ordered Zr0.5Ti0.5S2 (#12), selenium on the sulfur site (next to 2 Ti and 1 Zr), 1 of 24 replaced; HSE06+D3(BJ); computed widest gap in the density of states around EF 1.057 eV; computed E_gap (HOMO-LUMO) 1.057 eV
Sr2OI2 (#72); CAM-B3LYP; computed widest gap in the density of states around EF 7.219 eV; computed E_gap (HOMO-LUMO) 7.219 eV
Al3Ga3N5P (#8), neutral vacancy on the gallium sublattice (site 3 of 3), cell size N_atoms = 36; PBEsol; computed widest gap in the density of states around EF 0.691 eV; computed E_gap (HOMO-LUMO) 0.000 eV
YGe2TaO8 (#82), neutral tantalum-on-germanium antisite (site 1 of 2), cell size N_atoms = 24; DD-r2SCANH; computed widest gap in the density of states around EF 3.965 eV; computed E_gap (HOMO-LUMO) 0.000 eV; total spin magnetic moment of the cell 1 Bohr magnetons; maximum local spin moment 0.424 Bohr magnetons
NiSc4CaO8 (#160); HSE12s; computed widest gap in the density of states around EF 5.576 eV; computed E_gap (HOMO-LUMO) 5.576 eV; maximum local spin moment 1.773 Bohr magnetons
B3PAsSb (#8); HSEsol; computed widest gap in the density of states around EF 1.225 eV; computed E_gap (HOMO-LUMO) 1.225 eV
IrTe6I3 (#167), chlorine on the iodine site, 1 of 12 replaced; rev-vdW-DF2; computed widest gap in the density of states around EF 0.801 eV; computed E_gap (HOMO-LUMO) 0.801 eV
YLaO2Te (#107); PBEsol; computed widest gap in the density of states around EF 1.609 eV; computed E_gap (HOMO-LUMO) 1.609 eV
RaCa2Sb2 (P-3m1), Sn substituting for Sb, 1 in 12; TASK; computed widest gap in the density of states around EF 1.124 eV; computed E_gap (HOMO-LUMO) 0.762 eV
Cd5S2SeTe2 (#8), neutral selenium-on-sulfur antisite (site 1 of 2), cell size N_atoms = 30; r2SCAN+rVV10; computed widest gap in the density of states around EF 0.859 eV; computed E_gap (HOMO-LUMO) 0.859 eV
post-perovskite MgGeO3 (Cmcm); N12-SX; computed widest gap in the density of states around EF 5.169 eV; computed E_gap (HOMO-LUMO) 5.169 eV [observed: MgGeO3 (Pbca): optical gap 5.68 eV (polycrystal, 295 K, diffuse reflectance)]
TaCoBaO5 (#15), neutral hydrogen interstitial defect, cell size N_atoms = 32; PBE0; computed widest gap in the density of states around EF 3.054 eV; computed E_gap (HOMO-LUMO) 3.054 eV; total spin magnetic moment of the cell 15 Bohr magnetons; maximum local spin moment 3.001 Bohr magnetons
ScYN2 (#47); HSE06; computed widest gap in the density of states around EF 0.999 eV; computed E_gap (HOMO-LUMO) 0.999 eV
Zn2SiO4 (#164), nitrogen on the oxygen site (4-fold site), 6.25% N substitution; r2SCAN; computed widest gap in the density of states around EF 2.660 eV; computed E_gap (HOMO-LUMO) 0.000 eV [observed: undoped Zn2SiO4 (willemite, R-3): band gap 5.4 eV]
K2ScBiTe4 (P2/m); HSE06; computed widest gap in the density of states around EF 2.101 eV; computed E_gap (HOMO-LUMO) 2.101 eV
CrLiP2O7 (#4), neutral vacancy on the lithium sublattice, cell size N_atoms = 44; DD-RSH-CAM; computed widest gap in the density of states around EF 5.767 eV; computed E_gap (HOMO-LUMO) 2.346 eV; total spin magnetic moment of the cell 11 Bohr magnetons; maximum local spin moment 2.650 Bohr magnetons
InScFr2Cl6 (#225), neutral vacancy on the chlorine sublattice, cell size N_atoms = 30; HSE06; computed widest gap in the density of states around EF 2.403 eV; computed E_gap (HOMO-LUMO) 1.192 eV; total spin magnetic moment of the cell 1 Bohr magnetons; maximum local spin moment 0.234 Bohr magnetons
NbLaBa2O6 (#12), lead on the niobium site, 1 of 4 replaced; HSE06; computed widest gap in the density of states around EF 3.512 eV; computed E_gap (HOMO-LUMO) 0.000 eV; total spin magnetic moment of the cell 1 Bohr magnetons; maximum local spin moment 0.176 Bohr magnetons
Ga2Zn3Si3N8 (#35); HSE06; computed widest gap in the density of states around EF 1.677 eV; computed E_gap (HOMO-LUMO) 1.677 eV
HgAg2SiSSe3 (#8), tellurium on the sulfur site, 1 of 4 replaced; HSE06; computed widest gap in the density of states around EF 0.798 eV; computed E_gap (HOMO-LUMO) 0.798 eV
Cd2Pb2S3Te (#1), neutral vacancy on the sulfur sublattice (site 2 of 3), cell size N_atoms = 32; vdW-DF-cx; computed widest gap in the density of states around EF 0.259 eV; computed E_gap (HOMO-LUMO) 0.152 eV
AgRbF2 (#166), neutral rubidium-on-silver antisite, cell size N_atoms = 28; LDA; computed widest gap in the density of states around EF 2.753 eV; computed E_gap (HOMO-LUMO) 2.753 eV
Al3GaP3As (#6), neutral aluminum-on-phosphorus antisite (next to 3 Al and 1 Ga), cell size N_atoms = 32; HSE06 (remark: doubtful: the moment doesn't fit the electron count, so bands are partly filled on this k-mesh); computed widest gap in the density of states around EF 0.317 eV; computed E_gap (HOMO-LUMO) 0.000 eV; total spin magnetic moment of the cell 1 Bohr magnetons; maximum local spin moment 0.090 Bohr magnetons
TaNb3O10 (P1), S substituting for O (site 2 of 10), 1 in 20; HISS; computed widest gap in the density of states around EF 3.002 eV; computed E_gap (HOMO-LUMO) 3.002 eV
HgTe (#154), magnesium on the mercury site, 8.33% Mg substitution; r2SCAN; computed widest gap in the density of states around EF 0.944 eV; computed E_gap (HOMO-LUMO) 0.944 eV [observed: undoped HgTe (zincblende, F-43m): band gap 0.0 eV (298 K, zero-gap, direct)]
Ge6S3Se2Te (#8); r2SCAN (remark: doubtful: it relaxed to a cell whose proportions differ from the given one's by over 8%); computed widest gap in the density of states around EF 0.816 eV; computed E_gap (HOMO-LUMO) 0.816 eV
PbN2S2 (#19), neutral sulfur-on-lead antisite, cell size N_atoms = 40; HSE06; computed widest gap in the density of states around EF 1.300 eV; computed E_gap (HOMO-LUMO) 1.300 eV
InGaSe2 (R3m), Al substituting for Ga (site 1 of 2), 1 in 8; PBEsol+D3(BJ); computed widest gap in the density of states around EF 0.564 eV; computed E_gap (HOMO-LUMO) 0.564 eV
HfBaAs2O8 (#147), bismuth on the arsenic site, 1 of 6 replaced; HSE06 (remark: doubtful); computed widest gap in the density of states around EF 3.573 eV
SrTeO3 (P21/c), Se substituting for Te, 1 in 8; HSE06; computed widest gap in the density of states around EF 5.161 eV; computed E_gap (HOMO-LUMO) 5.161 eV
ordered GaTe0.375Se0.625 (#6); r2SCAN-L; computed widest gap in the density of states around EF 0.867 eV; computed E_gap (HOMO-LUMO) 0.867 eV
orthorhombic NbKO3, cesium on the potassium site, 1 of 6 replaced; DD-RSH-CAM; computed widest gap in the density of states around EF 4.587 eV; computed E_gap (HOMO-LUMO) 4.587 eV